DFT results

DFT (PBEsol) run on stannite-type Cu2HgSnTe4, substitutional vanadium impurity at the mercury site, 1/4 substitution (remark: doubtful: the moment doesn't fit the electron count, so bands are partly filled on this k-mesh) finished: total spin moment per cell = 1.528 μB, maximum spin magnetic moment on a single atom = 1.732 μB
HSE06 hybrid DFT run on ScTl2SbTe4 (P2/m, no. 10), substitutional germanium impurity at the antimony site (Ge_Sb), 1/4 substitution finished: calculated maximum gap around the Fermi energy = 0.412 eV, calculated E_LUMO − E_HOMO = 0.000 eV
HISS run on IrAl2 intermetallic (P-62m, no. 189) finished: density of states within about 0.2 eV of the Fermi energy = 0.172 states/eV per atom
r2SCAN meta-GGA run on scandium zinc bismuth oxide ScZn2BiO6 (R3, no. 146) finished: calculated maximum gap around the Fermi energy = 2.486 eV, calculated E_LUMO − E_HOMO = 1.790 eV
DFT (PBEsol) run on titanium aluminum germanide Ti8Al7Ge (Immm, no. 71), small pair separation finished: density of states within about 0.4 eV of the Fermi energy = 0.824 states/eV per atom, pair interaction energy (negative = attractive) = 0.053 eV
HISS run on yttrium selenide Y2Se3 (Fddd, no. 70), (0 0 1) slab, 18.1-Å-thick slab finished: ionization potential = 6.04 eV
PET-MAD-S 1.6 (machine-learned potential) run on copper aluminum germanide CuAlGe (F-43m, no. 216) finished: atomic volume = 15.7 Å3/atom
rVV10 run on skippenite (Bi2Se2Te), substitutional germanium impurity at the tellurium site (Ge_Te), 1/7 substitution finished: calculated maximum gap around the Fermi energy = 0.387 eV, calculated E_LUMO − E_HOMO = 0.000 eV; vs measured: undoped Bi2Se2Te (alloy, R-3m): band gap 0.25 eV (ARPES at 10-80 K)